Calculations on an atomically thin sheet of niobium oxide diiodide (C2) (number of layers: 1) with HSE06@PBE yield a computed minimum direct band gap of 1.837 eV.
With PET-OMat-S (machine-learned potential), we obtain for bromine incorporated on the sulfur sublattice (Br_S) in O3-type sodium chromium disulfide (R-3m) (1 out of 14) a substitution energy of 0.32 eV.
Calculations on Al2CS (R3m) with GGA-PBEsol yield a θD from the mean sound velocity of 629.5 K.
With PET-OMAD-S+D3(BJ) (machine-learned potential), we obtain for InTe (R3m) a mean atomic volume of 32.7 Å3/atom. In experiments on InTe (Fm-3m), the volume is 29.22 Å³/atom (diffraction).
Calculations on an atomically thin sheet of ordered W0.5Mo0.5Te2 (Cm) (2L) with r2SCAN+rVV10 yield a ⟨dNN⟩ of 2.720 angstrom, a thickness t measured between outermost atomic centres of 10.74 angstrom and an avg. interlayer spacing of 7.150 angstrom.
Calculations on phosphorus incorporated on the carbon sublattice (P_C) in HfTiC (R3m) (25% P-doped, under +0.5% (0001) epitaxial strain) with GGA-PBE yield a unit-cell parameter a of 3.215 angstrom, a lattice constant c of 15.36 angstrom, an average bond length at the dopant site (6 nearest neighbors) of 2.395 angstrom and a change in cell volume per atom of 2.252 %.
With GGA-PBEsol, we obtain for an atomically thin sheet of palladium thiophosphate (P-3m1) (2L) an electron affinity χ of 4.68 eV.
Calculations on an atomically thin sheet of ordered SnS0.5Se0.5 (Amm2) (number of layers: 1) with rev-vdW-DF2 (remark: doubtful) yield an electron affinity χ of 3.46 eV.
With r²SCAN, we obtain for a thin film exposing the (110) face of sodium lanthanum oxide (thickness of about 8 Å, with substitution of the outermost La by Lu) an electron affinity χ of 1.94 eV.
Calculations on LiBiCl2Br2 (Cmmm) with r2SCAN+rVV10 yield a ΔEf of -1.40 eV atom⁻¹.
Calculations on ordered Mg0.6Zn0.4O (110) (I4/mmm) (8.5 Å thick film) with GGA-PBE (remark: doubtful: it includes the strain energy of another functional's geometry) yield a surface energy per unit area of 0.68 J/m^2.
With LDA, we obtain for a thin film exposing the (111) face of nickel (thickness of about 14 Å, with substitution of the outermost Ni by Fe) a ⟨dNN⟩ of 2.419 angstrom, a thickness t measured between outermost atomic centres of 11.91 angstrom and a substituent–host NN distance in the slab of 2.416 angstrom.